Calculated properties

ordered Mg0.5Cd0.5Y3Si2 (P4/mmm) | HSE12 | volume per atom 23.3 Å3/atom
RhPd5 (Cmmm) | PBEsol | volume per atom 14.4 Å3/atom
Sr2RuAlO6 (Fm-3m), -1% biaxial strain in the (001) plane | HSE06 (remark: not the ground state) | volume per atom 11.2 Å3/atom
Ca2Pb3O8 (C2/m) | r2SCAN | volume per atom 15.4 Å3/atom
CsMg2Zn2As3 (Pmmm) | PBEsol | volume per atom 24.4 Å3/atom
K3TeO3F3 (R3) | SevenNet-l3i5+D3(BJ) (machine-learned potential) | volume per atom 17.3 Å3/atom
BaSrTiRuO6 (F-43m), +4.5% uniaxial strain along [111] | r²SCAN+D3(BJ) | volume per atom 12.6 Å3/atom
carbon dioxide (P21/c) | PBEsol | volume per atom 7.4 Å3/atom; vs observed: CO2 (Pa-3): volume 14.82 Å³/atom (150 K, diffraction)
CrPt (P4/mmm), -2% uniaxial strain along [001] | PET-OMat-S (machine-learned potential) | volume per atom 13.4 Å3/atom
In3PAs2 (Immm) | GFN1-xTB (tight binding) | volume per atom 19.5 Å3/atom
Ba3ZrTi2O9 (Pmm2), +2% biaxial strain in the (010) plane | MACE-MPA-0 (machine-learned potential) | volume per atom 14.6 Å3/atom
WCo7 (Fm-3m), +1% biaxial strain in the (001) plane | r2SCAN | volume per atom 11.2 Å3/atom
ZrSiC2 (P63mc) | PET-OMAD-S (machine-learned potential) | volume per atom 13.2 Å3/atom
Y2InGa2N5 (I4mm) | PET-OMAD-S (machine-learned potential) | volume per atom 12.3 Å3/atom
lithium hexahydridoplatinate(IV) (Fm-3m) | vdW-DF-C09 | volume per atom 8.1 Å3/atom
KAsHf2O6 (Amm2) | PET-MAD-S 1.6+D3(BJ) (machine-learned potential) | volume per atom 13.8 Å3/atom
ordered In0.8Al0.2As0.2Sb0.8 (R3m) | vdW-DF-cx | volume per atom 33.0 Å3/atom
BeTl2SnTe4 (Fmm2) | PET-OMat-S (machine-learned potential) | volume per atom 32.1 Å3/atom
Al3B4P5As2 (Imm2), +1.5% biaxial strain in the (010) plane | PBEsol | volume per atom 16.0 Å3/atom
GeSi6C (Amm2), +0.75% uniaxial strain along [001] | r2SCAN | volume per atom 17.7 Å3/atom
SrCu2O3 (Cmmm) | SevenNet-l3i5 (machine-learned potential) | volume per atom 13.6 Å3/atom
ZnSc2GeN4 (I-42m) | HSE06 | volume per atom 13.0 Å3/atom
TiGe (P213) | r2SCAN | volume per atom 16.3 Å3/atom
TiRuSi (Pnma) | PBEsol | volume per atom 14.2 Å3/atom; vs observed: TiRuSi (Ima2): volume 14.16 Å³/atom (diffraction)